DFT results

[r²SCAN] Zn2Be3Te5 (I-4m2, tetragonal): minimum optical phonon frequency ω_min at the Γ point (imaginary modes negative) = 49.63 1/cm
[AK13] AlGa3P2Sb2 (C2, monoclinic): m_h* (harmonic average over directions) = 0.256 m₀
[r2SCAN+SOC] AuPd (Pmmn) (remark: doubtful): average Fermi velocity = 3.904 10⁵ m/s
[r2SCAN+D3(BJ)] ZrTe2 (R-3m, rhombohedral): density of states within about 0.2 eV of the Fermi energy = 0.214 states/eV per atom, average Fermi velocity = 4.295 10⁵ m/s
[HSE06] BaAgBiS3 (P21/m, monoclinic): average bond length from S to its 5 closest atoms = 2.923 Å
[GGA-PBEsol] chalcopyrite ZnSnP2 (I-42d), -1% biaxial strain in the (001) plane: minimum optical phonon frequency ω_min at the Γ point (imaginary modes negative) = 77.29 1/cm, directionally averaged lattice thermal conductivity κ_L at 300 K = 39.17 W m-1 K-1, lattice thermal conductivity perpendicular to the c axis at 300 K = 37.69 W m-1 K-1, lattice thermal conductivity κ_L along c at 300 K = 42.15 W m-1 K-1, isotopically pure lattice thermal conductivity κ_pure at 300 K, averaged over x, y and z = 45.56 W m-1 K-1 [experimental value: unstrained ZnSnP2 (I-42d): thermal conductivity = 4.2 W/(m K) (polycrystal, 300 K, flash thermal diffusivity)]
[r²SCAN] HfO2 (Pca21), -3% uniaxial strain along [001]: calculated E_g (direct) = 5.164 eV [experimental value: unstrained HfO2 (phase not stated): smallest direct gap = 5.9 eV]
[r²SCAN] CaAs2N4 (Cc, monoclinic): cell volume per atom = 13.7 Å³/atom